CaDySi2 (space group Pmmn) by r²SCAN → crystallographic density Dx 4.78 g/cm3, energy relative to the most stable decomposition products 6 meV/atom, total density of states (TDOS) at EF 0.37 per eV per atom
Pb4Hf2Ta2O13 (space group Imm2, No. 44), ion: Mn4+ by a hybrid's calculation of manganese's light (HSE06 ΔSCF on r²SCAN+U's structure, scaled to measurement) → ²E → ⁴A₂ transition energy of Mn⁴⁺ 1.79 eV
CuZnTe2 (space group P3m1), (0001) surface by PBE → surface formation energy 0.01 J m⁻²
Zr2ReRh (space group Fm-3m, No. 225), (110) face by r²SCAN+rVV10 → surface formation energy 2.61 J m⁻²
V3GeN (space group Cmcm, No. 63) by r²SCAN → volume per atom 11.7 A^3/atom
TlZrSe2 (space group P-3m1, No. 164), (0001) face, another cut by r²SCAN+rVV10 → surface formation energy 0.43 J m⁻²
LiBaPt2Al2 (space group P-3m1) by r²SCAN+rVV10 → crystallographic density Dx 7.93 g/cm3, energy relative to the most stable decomposition products 9 meV/atom, E_coh per atom 4.81 eV per atom, total density of states (TDOS) at EF 0.36 per eV per atom
Na3TaBr2F6 (space group P-3, No. 147) by r²SCAN+rVV10 → magnetic moment 0.00 μB per atom
NbSBr (space group Imm2, No. 44) by HSE06 → calculated smallest direct band-gap energy Eg,dir 0.90 eV
NaSrSb (space group P4/nmm, No. 129) by HSE06 → calculated smallest direct band-gap energy Eg,dir 1.56 eV
SrSn3S4 (space group R3, No. 146) by r²SCAN → crystallographic density Dx 4.35 g/cm3, energy relative to the most stable decomposition products 20 meV/atom, E_coh per atom 3.89 eV per atom
CsCuAu2S2 (space group P-31m, No. 162) by HSE06 → calculated band-gap energy 2.54 eV
ThMgAg2Pb2 (space group Pmn21) by r²SCAN → formation energy per atom -0.17 eV per atom
Cs2TeS3 (space group Pnma) by HSE06 → calculated band-gap energy 3.34 eV
Li2ZnSnO4 (space group I-4, No. 82) by r²SCAN+rVV10 → formation energy per atom -1.90 eV per atom
Tl3TaTe4 (space group I-43m), (110) surface by HSE06, with the vacuum from r²SCAN+rVV10 → ionization energy I from DFT-HSE06 5.19 eV, EA (HSE06) 3.24 eV
MnNiP (space group Pnma, No. 62) by r²SCAN → magnetic moment 0.00 μB per atom
NiIn2 (space group Fm-3m, No. 225), (331) face, no spin by r²SCAN+rVV10 → surface formation energy 1.28 J m⁻²
ScTaN2 (space group P6_3/mmc, No. 194), (10-11) face by r²SCAN → surface formation energy 2.75 J m⁻²
RaAl2Ge2 (space group I4/mmm), (102) surface by r²SCAN → surface formation energy 0.63 J m⁻²
TiPtAl3 (space group I4/mmm) by r²SCAN → maximum local moment m_max 0.59 μ_B, μ0M 0.00 T, magnitude of the spin polarization at the Fermi level 0.0 %, energy of the lowest non-ferromagnetic order relative to the ferromagnetic state -29 meV per magnetic atom
W2N3 (space group R-3m, No. 166) by r²SCAN → formation energy per atom -0.12 eV per atom
BaCa4Sb3 (space group P-31m, No. 162), (0001) face by PBE → surface formation energy 0.37 J m⁻²
Li2Ta3WO12 (space group Cmm2), (100) surface by r²SCAN → work function Φ 7.98 eV